{"compound": "NbWSi4", "space_group": "Cmmm", "method": "PBE", "V/N [Å³/atom]": 14.2}
{"compound": "ZnS", "space_group": "P3m1", "method": "r²SCAN", "V/N [Å³/atom]": 19.6, "measured": "ZnS (8-layer polytype, P63mc): volume = 19.71 Å³/atom (diffraction)"}
{"compound": "alpha-cristobalite GeO2", "space_group": "P4_12_12", "method": "LDA", "V/N [Å³/atom]": 13.6, "measured": "GeO2 (P42/mnm): volume = 9.22 Å³/atom (diffraction)"}
{"compound": "ordered Si3.5Ge1.5C2", "space_group": "R3m", "system": "at 1 GPa", "method": "GFN1-xTB (tight binding)", "V/N [Å³/atom]": 16.1}
{"compound": "fcc Ti", "system": "-3% biaxial strain in the (110) plane", "method": "EAM (force field)", "V/N [Å³/atom]": 17.2, "measured": "unstrained Ti (P63/mmc): volume = 17.64 Å³/atom (diffraction)"}
{"compound": "CuMnSb", "space_group": "I-4m2", "system": "+1% uniaxial strain along [110]", "method": "PET-OMat-S (machine-learned potential)", "V/N [Å³/atom]": 19.0}
{"compound": "SnHgZnTe3", "space_group": "P3m1", "method": "PET-OMAD-S (machine-learned potential)", "V/N [Å³/atom]": 34.7}
{"compound": "Ni3Sb", "space_group": "Pm-3m", "method": "r²SCAN", "V/N [Å³/atom]": 12.6, "measured": "Ni3Sb (Pmmn): volume = 13.02 Å³/atom (diffraction)"}
{"compound": "Ta2HfN3", "space_group": "P-6", "method": "MACE-MPA-0 (machine-learned potential)", "V/N [Å³/atom]": 11.7}
{"compound": "pyrite-type PtAs2", "method": "MACE-MPA-0 (machine-learned potential)", "V/N [Å³/atom]": 18.4, "measured": "volume = 17.70 Å³/atom (diffraction)"}
{"compound": "Sc5AlN6", "space_group": "C2/m", "method": "r²SCAN", "V/N [Å³/atom]": 10.9}
{"compound": "ordered In0.75Ga0.25N", "space_group": "P3m1", "system": "-2% biaxial strain in the (0001) plane", "method": "GFN1-xTB (tight binding)", "V/N [Å³/atom]": 15.7}
{"compound": "Sn3Ge5", "space_group": "P3m1", "system": "-0.5% biaxial strain in the (0001) plane", "method": "PET-OMat-S (machine-learned potential)", "V/N [Å³/atom]": 28.3}
{"compound": "AlTaO4", "space_group": "Cmc2_1", "method": "r²SCAN", "V/N [Å³/atom]": 11.9, "measured": "AlTaO4 (C2/m): volume = 11.73 Å³/atom (diffraction)"}
{"compound": "Ga3PSb2", "space_group": "Imm2", "method": "LDA", "V/N [Å³/atom]": 24.8}
{"compound": "In3Ga2AlAsN5", "space_group": "P3m1", "system": "at 4 GPa", "method": "PBEsol", "V/N [Å³/atom]": 14.5}
{"compound": "La2AlGaO6", "space_group": "R-3", "method": "MACE-MPA-0 (machine-learned potential)", "V/N [Å³/atom]": 11.6}
{"compound": "InGaZnO4", "space_group": "R3m", "system": "+2.4% biaxial strain in the (0001) plane", "method": "PET-MAD-S 1.6 (machine-learned potential)", "V/N [Å³/atom]": 11.9}
{"compound": "hexagonal NbSi2", "method": "PBE", "V/N [Å³/atom]": 14.7, "measured": "volume = 14.60 Å³/atom (diffraction)"}
{"compound": "W2CoNi", "space_group": "Fm-3m", "system": "at 6 GPa", "method": "PBEsol", "V/N [Å³/atom]": 12.7}
{"compound": "Ga2NP", "space_group": "R3m", "method": "PET-OMat-S (machine-learned potential)", "V/N [Å³/atom]": 16.1}
{"compound": "PdAuBi8", "space_group": "C222", "system": "-1% biaxial strain in the (100) plane", "method": "PET-OMat-S (machine-learned potential)", "V/N [Å³/atom]": 29.2}
{"compound": "Mn2PtNi", "space_group": "Pmmm", "method": "PET-OMat-S (machine-learned potential)", "V/N [Å³/atom]": 13.6}
{"compound": "BiScO3", "space_group": "R3m", "method": "PBEsol", "V/N [Å³/atom]": 14.2, "measured": "BiScO3 (C2): volume = 13.73 Å³/atom (diffraction)"}